Calculated properties

LaAu4 (I4/mmm)
functional: LDA
density of electronic states g(E) within roughly 0.4 eV on either side of the Fermi level: 0.376 states/eV per atom

W3Mo5 (P4mm)
functional: PBEsol
density of electronic states g(E) within roughly 0.4 eV on either side of the Fermi level: 0.608 states/eV per atom

ScSb5Se6Te3 (Cm), nanosheet, 1 ML
functional: rVV10
remark: doubtful
valence band maximum below the vacuum level: 5.0 eV

Ga2PAs (Pmc21)
functional: LAK
calculated energy band gap: 1.7 eV
lab value: Ga2PAs (alloy, F-43m): band gap = 2.0 eV (300 K)

GaHfSc2 (P4/mmm)
functional: PBEsol
remark: without LO-TO splitting
highest Γ-point phonon frequency: 209 cm^-1

Zn2Mg2SrGe2 (R-3m), Au(Zn), on 1 of 8 sublattice sites
functional: PBEsol
lattice parameter along the a axis: 4.428 Å
unit-cell edge length c: 25.11 Å
mean distance between the dopant and its 7 nearest neighbours: 2.759 Å
atomic volume change ΔΩ/Ω0: 0.064 %

RuBa3NaO6 (R-3c)
functional: PBEsol+DMFT
remark: not the ground state
largest local d moment surviving at long times in the paramagnet: 2.363 μB
largest equal-time local magnetic moment of any d shell: 2.678 μB

chalcopyrite CdGeAs2, Sc(Cd), on 1 of 10 sublattice sites
functional: HSE06
remark: doubtful: it includes the strain energy of another functional's geometry
energy of substitution: -0.7 eV

α-Li2IrO3 (C2/m), Rh substituting for Ir, 1 in 6
functional: PET-OMat-S (machine-learned potential)
energy of substitution: -0.5 eV

AuCdTi2 (P21/m)
functional: LDA
density of electronic states g(E) within roughly 0.4 eV on either side of the Fermi level: 0.800 states/eV per atom

Ba4GeP (P4/mmm), Cl(P), on 1 of 4 sublattice sites
functional: r2SCAN
energy of substitution: -0.5 eV

Ge2SnF8, neutral Va(F) (site 1 of 3) in a sheet, 33-atom supercell
functional: r2SCAN+rVV10
remark: doubtful
electron affinity χ: 4.9 eV

σ-Ni2P2O7, neutral Va(O) (site 1 of 4), supercell size: 44 atoms, reference: pure elements
functional: BEEF-vdW
remark: not the ground state; doubtful: it includes the strain energy of another functional's geometry
ΔEf: 3.4 eV

CuAg2Li3 (Amm2)
functional: PET-MAD-S 1.6 (machine-learned potential)
formation energy from the elements: -0.1 eV/atom

double perovskite TiNiLa2O6
functional: optPBE-vdW
remark: doubtful: it includes the strain energy of another functional's geometry
formation energy from the elements: -3.1 eV/atom

Ga6VTi5 (Immm), (001) slab, 17.5 Å thick layer
functional: r2SCAN+D3(BJ)-ATM
surface formation energy: 1.7 J m⁻²

SnS2 (R-3m), Ag(Sn) (site 1 of 2), on 1 of 12 sublattice sites
functional: r2SCAN+rVV10
lattice parameter along the a axis: 3.655 Å
unit-cell edge length c: 53.41 Å
mean distance between the dopant and its 6 nearest neighbours: 2.530 Å
atomic volume change ΔΩ/Ω0: -0.819 %

TiZrGeSi3 (C2), (100) slab, 6.5 Å thick layer
functional: r2SCAN
⟨dNN⟩: 2.534 Å
distance between the top and bottom atomic planes of the slab: 4.746 Å
shortest nearest-neighbor distance: 2.417 Å

CuCo2Ti3 (P-3m1), (10-10) slab, 7.2 Å thick layer
functional: PBEsol
⟨dNN⟩: 2.347 Å
distance between the top and bottom atomic planes of the slab: 5.799 Å
shortest nearest-neighbor distance: 2.207 Å

BaLaAu4 (P6/mmm), (11-20) surface, 9.5 Å film
functional: HISS
remark: doubtful: it includes the strain energy of another functional's geometry
surface formation energy: 0.8 J m⁻²

PdIr2Si2 (P4/mbm), (100) slab, 17.5 Å thick layer
functional: HSEsol+SOC
density of electronic states g(E) within roughly 0.2 eV on either side of the Fermi level: 0.321 states/eV per atom

Al2Co3B2 (Cmmm), (100) slab, 5.8 Å thick layer
functional: PBEsol
remark: doubtful: the cells may differ in a second way, such as a distortion that only some of them made, so their differences needn't come from the stated change
surface formation energy: 3.0 J m⁻²

DySBr (Pmmn), nanosheet, 1 ML
functional: rVV10
maximum site-projected spin moment: 4.842 μB

Rh3Cr (P63/mmc)
functional: PBEsol+DMFT
largest local d moment surviving at long times in the paramagnet: 0.777 μB
largest equal-time local magnetic moment of any d shell: 2.291 μB